Li4MnF7 (F-43m) by SevenNet-0 (machine-learned potential) → atomic volume 12.7 A^3/atom
InBP2 (R3m, No. 160), +2.4% biaxial strain in the (0001) plane, other dimensions held by DFT (PBEsol) → average nearest-neighbor distance 2.141 Å, smallest first-neighbour distance of phosphorus 1.943 Å, d_max from P to its first coordination shell 2.228 Å
CoNiO2 (P2/m, No. 10), +2.4% biaxial strain in the (001) plane by DFT (PBEsol) (remark: doubtful) → density of states N(E) averaged over approximately EF ± 0.4 eV 0.935 states/eV per atom
GeSiO3 (Pm-3m) by MACE-MPA-0 (machine-learned potential) → heat of formation -1.82 eV per atom
CdHg4ZnS6 (Cm, No. 8) by r2SCAN meta-GGA → atomic volume 24.7 A^3/atom
ordered SnS0.6Se1.4 (Cm, No. 8), +2.25% shear strain between [010] and [100] by LAK → calculated Eg^dir 1.243 eV
PbMnI4 (R-3m, No. 166) by DFT-LDA → softest optical mode frequency at q = 0 (negative if unstable) 17.64 1/cm
SrIn2Si2 (I4/mmm, No. 139) by PBE+D3(BJ) (remark: doubtful: it includes the strain energy of another functional's geometry) → heat of formation -0.12 eV per atom
B1 titanium carbide by CHGNet 0.3.0 (machine-learned potential) → atomic volume 10.2 A^3/atom [experiment: volume 10.13 Å³/atom (diffraction)]
rutile magnesium fluoride (P4_2/mnm, No. 136), on the lattice of CoF2 by DFT (PBEsol) → average nearest-neighbor distance 1.999 Å, average of the 6 shortest interatomic distances from the Mg site 2.022 Å
Zn8S2Se3Te3 (Pm, No. 6) by GLLB-SC → reciprocal of the direction-averaged inverse hole effective mass 0.298 mₑ
PtInSn (Pmmn) by WC → density of states N(E) averaged over approximately EF ± 0.4 eV 0.332 states/eV per atom
α-NaAlO2 (R-3m), +2.4% biaxial strain in the (0001) plane, other dimensions held by GLLB-SC (remark: doubtful) → reciprocal of the direction-averaged inverse hole effective mass 3.099 mₑ
Pb3ZrTi2O9 (Cm, No. 8), +1% biaxial strain in the (001) plane by DFT (PBEsol) → lattice parameter along the a axis 10.17 Å, b lattice parameter 5.668 Å, unit-cell edge length c 6.932 Å, ρ_calc 7.923 g/cm3, average nearest-neighbor distance 2.014 Å, smallest first-neighbour distance of zirconium 1.969 Å
CoIr2 (P-3m1, No. 164), +3% biaxial strain in the (0001) plane, other dimensions held by DFT (PBEsol) → calculated band gap 0.00 eV
HfSi (P63/mmc), started as NiAs type by PET-MAD-S 1.6 (machine-learned potential) (remark: doubtful: it relaxed to a cell whose proportions differ from the given one's by over 8%) → ΔE relative to Cmmm -42.84 meV per atom